Simulation summary

orthorhombic Mg3GeTe in #25 by r2SCAN+rVV10 -> heat of formation -0.57 eV/atom
orthorhombic samarium platinum germanide SmPt2Ge(201) in #62 by LDA -> E_surf 1.41 J/m^2
orthorhombic cesium sodium aluminum arsenide Cs2NaAlAs2(010) in #72 by r2SCAN+rVV10 -> semilocal ionization energy 1.63 eV, semilocal electron affinity χ = E_vac − E_C -0.11 eV
orthorhombic rhodium selenide Rh2Se3 in #60 by r2SCAN+rVV10 -> average volume per atom 18.1 Å^3/atom
monoclinic Li3La4ZnSbO4Te3 in #8, calcium-on-lanthanum substitution by the study of a defect (r2SCAN, against HSE06's band edges) -> defect formation energy (DFE) with E_F at the center of the band gap, under defect-favoring growth conditions -0.06 eV
orthorhombic BaCu2TeSe in #62 by HSE06+D3 -> computed E_g 1.33 eV
Ta5C3N3 in Cmcm by r²SCAN -> average volume per atom 11.7 Å^3/atom
CsGaSe2 in C2/c by r²SCAN -> heat of formation -1.16 eV/atom
orthorhombic lead lanthanum thorium oxide Pb4La4Th5O20 in #63, face: (4 4 1) by r²SCAN -> A({441})/A_total from the Wulff construction 42 %
cubic intermetallic NiPt6Al in #225 by r²SCAN -> crystal density 17.90 g cm⁻³, formation energy with respect to competing phases 31 meV atom⁻¹, cohesive energy 5.68 eV/atom, DOS(E_F) 0.96 per eV per atom
tetragonal Rb2K4Mg3Si3Te6Se6(110) in #113 by r2SCAN+rVV10 -> semilocal ionization energy 3.75 eV, semilocal electron affinity χ = E_vac − E_C 1.95 eV
rhombohedral diindium triselenide in #160 by r2SCAN+rVV10 -> heat of formation -0.67 eV/atom [experiment: formation enthalpy = -275.8 kJ/mol, or -0.5717 eV/atom (recommended value from an assessment of experiments)]
AgFe(CO3)(SeO3) in R3 by r2SCAN+U+rVV10 -> average volume per atom 11.7 Å^3/atom
tetragonal intermetallic MoBe12 in #139 by r²SCAN -> K_0 144 GPa
hexagonal barium calcium telluride BaCaTe2 in #194 by r2SCAN+rVV10 -> average volume per atom 37.1 Å^3/atom
orthorhombic nickel iridium boride Ni2Ir3B3(112) in #44, slab: large by r²SCAN -> DFT-r2SCAN H2O adsorption energy -0.99 eV, DFT-r2SCAN NH3 adsorption energy -1.68 eV, r2SCAN adsorption energy difference (H2O minus NH3) 0.69 eV
rhombohedral NaBaZrSbO6 in #146 by HSE -> computed E_g 5.14 eV
tetragonal tribarium silicate in #140, face: (0 0 1) by a learned potential, on slabs that it relaxed and DFT didn't -> area-weighted surface energy of the Wulff shape (MLIP-relaxed slabs, no DFT relaxation) 0.94 J/m^2, area fraction of the dominant facet family in the Wulff shape (MLIP-relaxed slabs, no DFT relaxation) 57 %, flatness of the Wulff construction from slabs optimized with a machine-learned interatomic potential and not with DFT 1, equilibrium crystal shape (ECS) elongation from MLFF-relaxed slabs without DFT relaxation 1.05, equilibrium morphology sphericity (slabs optimised by ML potential, not by DFT) 0.93, proportion of the equilibrium habit covered by {001} faces, based on MLP-relaxed slabs without DFT re-relaxation 0.00 %
tetragonal sodium lithium oxide NaLi3O2 in #129 by r²SCAN -> K_0 78 GPa
In2Al(BO3)3 in P-3c1 by HSE -> average volume per atom 9.6 Å^3/atom
tetragonal intermetallic TaW2Mo2(215) in #139 by r²SCAN -> work function φ 4.08 eV
trigonal tantalum beryllium carbide TaBe2C2 in #164, compare: mixture by LDA -> V_0 (LDA) 8.26 Å^3/atom, LDA formation energy -0.401 eV/atom
tetragonal holmium rhodium phosphide HoRh2P2 in #139 by r²SCAN -> average volume per atom 15.3 Å^3/atom
tetragonal scandium bismuth arsenide Sc3BiAs in #129 by r²SCAN -> average volume per atom 23.0 Å^3/atom
Ni3Ga2Ge in P6/mmm, (20-21) surface, no spin by r²SCAN -> work function φ 4.72 eV
orthorhombic LaFeO3 in Pnma by r²SCAN -> maximum on-site magnetic moment 3.80 Bohr magnetons, spontaneous magnetization 0.00 T, min(E_non-FM) − E_FM -311 meV per magnetic atom [experiment: ordered moment = 3.77 μB (powder, for Fe, time-of-flight neutron diffraction), saturation magnetisation = 0.008294 T (weak ferromagnetism of canted antiferromagnet)]
monoclinic CdZnInAlAs2S2 in #4 by r²SCAN -> shear modulus G 30 GPa, elastic modulus (E) 77 GPa
cubic K2Ge2O3 in #199 by r²SCAN -> net magnetization 0.00 μ_B/atom
Mg3FePt12 in P4/mmm by r²SCAN -> average volume per atom 15.0 Å^3/atom
L12 Ni3Pd(111) in #221 by r²SCAN -> E_surf 1.76 J/m^2
Zr15WO9N16 in R3, (0001) surface by r²SCAN -> E_surf 1.50 J/m^2
orthorhombic intermetallic ScTi2Al3 in #65 by GGA-PBEsol -> K_0 104 GPa